DFT results

With PET-MAD-S 1.6 (machine-learned potential), we obtain for Cu6SnMoS8 (Pm) (-1% biaxial strain in the (001) plane) a mean atomic volume of 18.6 A^3/atom.
Calculations on monoclinic cobalt aluminide (CoAl) (Cm, #8) with rev-vdW-DF2 yield a mean atomic volume of 11.9 A^3/atom.
Calculations on TiF2Br2 (Cmmm) (+2% biaxial strain in the (010) plane) with DFT-LDA yield a mean atomic volume of 23.6 A^3/atom.
With DFT (PBE), we obtain for BiPd (Cmc21) (+0.5% uniaxial strain along [100]) a mean atomic volume of 22.0 A^3/atom. Measurements on unstrained BiPd (Cmc21) find a volume of 20.90 Å³/atom (diffraction).
Calculations on YLu3Ni4Sb4 (P-43m) (at 12 GPa) with DFT (PBEsol) yield a mean atomic volume of 18.1 A^3/atom.
Calculations on PbSiGe2 (R3m) with DFT (PBE) yield a mean atomic volume of 27.3 A^3/atom.
With DFT (PBE), we obtain for IrZn (P63/mmc) a mean atomic volume of 17.5 A^3/atom.
With PBE+D3(BJ), we obtain for monoclinic potassium hexachloroniobate(V) (KNbCl$_{6}$) (P2$_{1}$, #4) a mean atomic volume of 29.0 A^3/atom.
Calculations on rhombohedral MgNi$_{3}$CuP$_{10}$ (R3m, #160) with DFT (PBE) yield a mean atomic volume of 17.3 A^3/atom.
With PET-OMat-S (machine-learned potential), we obtain for NaNCO (R3m) a mean atomic volume of 14.8 A^3/atom. Measurements on it find a volume of 13.93 Å³/atom (diffraction).
Calculations on Zr4CdAlC2 (P-6m2) with DFT (PBE) yield a mean atomic volume of 18.0 A^3/atom.
Calculations on trigonal Nb$_{2}$Mo$_{2}$CAs$_{3}$ (P3m1, #156) with PET-MAD-S 1.6 (machine-learned potential) yield a mean atomic volume of 15.2 A^3/atom.
Calculations on tetragonal ordered Sc$_{0.5}$Al$_{0.5}$N (P4/mmm, #123) with DFT (PBEsol) yield a mean atomic volume of 9.9 A^3/atom.
Calculations on Hf3TiN4 (Pm-3m) (+1.5% uniaxial strain along [111]) with DFT (PBE) yield a mean atomic volume of 11.4 A^3/atom.
With DFT (PBE), we obtain for MgCdGa4O8 (F-43m) a mean atomic volume of 11.4 A^3/atom.
Calculations on hexagonal InGa$_{2}$N$_{3}$ (P6$_{3}$mc, #186) with DFT (PBE) yield a mean atomic volume of 13.2 A^3/atom.
With DFT (PBEsol), we obtain for trigonal Ga$_{6}$P$_{5}$As (P3m1, #156) a mean atomic volume of 20.5 A^3/atom.
With DFT-LDA, we obtain for cubic LiPdIn$_{2}$ (Fm-3m, #225) a mean atomic volume of 16.7 A^3/atom.
With PET-OMAD-S+D3(BJ) (machine-learned potential), we obtain for kochkarite (PbBi4Te7) (P-3m1) (-0.75% biaxial strain in the (0001) plane) a mean atomic volume of 31.4 A^3/atom.
With PET-OMAD-S (machine-learned potential), we obtain for orthorhombic PdAuSn$_{8}$ (C222, #21) a mean atomic volume of 24.1 A^3/atom.
Calculations on cubic copper monotelluride (CuTe) (Fm-3m, #225) with DFT (PBE) yield a mean atomic volume of 20.7 A^3/atom. When CuTe (Pmmn) is measured, the volume is 21.37 Å³/atom (diffraction).
Calculations on monoclinic AgFeS$_{2}$O$_{8}$ (C2/m, #12) with DFT (PBEsol) yield a mean atomic volume of 12.8 A^3/atom.
With DFT (PBEsol), we obtain for trigonal lanthanum yttrium oxide (LaYO$_{3}$) (P3m1, #156) a mean atomic volume of 14.6 A^3/atom.
With DFT (PBEsol), we obtain for FeCo (Pm-3m) a mean atomic volume of 10.9 A^3/atom. Experiment gives it a volume of 11.66 Å³/atom (diffraction).